First-principles data

- GaMoO2 [P2/c]: r²SCAN volume per atom 11.5 A^3/atom
- half-Heusler HfIrSb: r²SCAN volume per atom 20.8 A^3/atom
- ScSiTe [P-3m1]: r²SCAN volume per atom 25.0 A^3/atom
- CrNbO4 [I41md]: r²SCAN volume per atom 10.9 A^3/atom
- Zr3Zn [Pm-3n]: r²SCAN volume per atom 20.6 A^3/atom
- PaCuC [P42/mmc], no spin: r²SCAN volume per atom 15.5 A^3/atom
- BiAsO3 [P2_12_12_1]: r²SCAN volume per atom 15.3 A^3/atom
- Ba2SnS4 [P21/c]: r2SCAN+rVV10 volume per atom 28.7 A^3/atom [measured: Ba2SnS4 (Pna21): volume 29.54 Å³/atom (diffraction)]
- NiAuBi3 [P2_1/m]: r2SCAN+rVV10 volume per atom 24.4 A^3/atom
- AgAl5S8 [F-43m]: r2SCAN+rVV10 volume per atom 18.4 A^3/atom
- BiW2O7 [P2/c]: r²SCAN volume per atom 13.3 A^3/atom
- Y2Ru3Si3 [P4/nmm]: r²SCAN volume per atom 17.5 A^3/atom
- zinc oxide [I-43d]: HSE volume per atom 11.4 A^3/atom [measured: ZnO (P63mc): volume 11.90 Å³/atom (298 K, diffraction)]
- Ca3TiO5 [P4/mmm]: r²SCAN volume per atom 13.1 A^3/atom
- CaSn2Sb2 [R-3m]: r²SCAN volume per atom 31.0 A^3/atom
- ordered Cs0.5Li0.5Sn [P6_3/mmc]: r2SCAN+rVV10 volume per atom 37.2 A^3/atom
- KMgSb [P4/nmm]: r²SCAN volume per atom 31.9 A^3/atom [measured: volume 31.65 Å³/atom (diffraction)]
- HfRh [Cmcm]: r²SCAN volume per atom 17.5 A^3/atom [measured: HfRh (Pm-3m): volume 16.80 Å³/atom (diffraction)]
- Sc4Zr2SiN8 [C2/m]: r²SCAN volume per atom 11.8 A^3/atom
- Sn2Nb3O9 [I23]: r²SCAN volume per atom 13.8 A^3/atom
- ScPaHf23Si7O64 [P1]: r²SCAN volume per atom 10.7 A^3/atom
- ThMgAl48Si10 [P4/m]: r²SCAN volume per atom 16.1 A^3/atom
- Mn6VSi11O30 [P1]: r2SCAN+U volume per atom 9.8 A^3/atom
- MnPd15AsS15 [P1]: r²SCAN volume per atom 17.6 A^3/atom
- Al2GeTe2 [P2_1/m]: r2SCAN+rVV10 volume per atom 30.6 A^3/atom
- BaSr2ONF [Pnma], spin-unpolarized: HSE volume per atom 19.6 A^3/atom
- Ag3Nb4O12 [R3]: r²SCAN volume per atom 12.5 A^3/atom
- SrCaSn [Pnma]: r2SCAN+rVV10 volume per atom 34.5 A^3/atom [measured: volume 35.12 Å³/atom (diffraction)]
- Cs2MgSi4Te8 [I-42m]: r²SCAN volume per atom 43.1 A^3/atom
- RbNaAgSbSe4 [I-4]: r2SCAN+rVV10 volume per atom 29.9 A^3/atom
- jervisite (NaScSi2O6): r²SCAN volume per atom 11.4 A^3/atom [measured: volume 11.38 Å³/atom (diffraction)]
- Rb3BiO3 [P2_13]: r2SCAN+rVV10 volume per atom 23.4 A^3/atom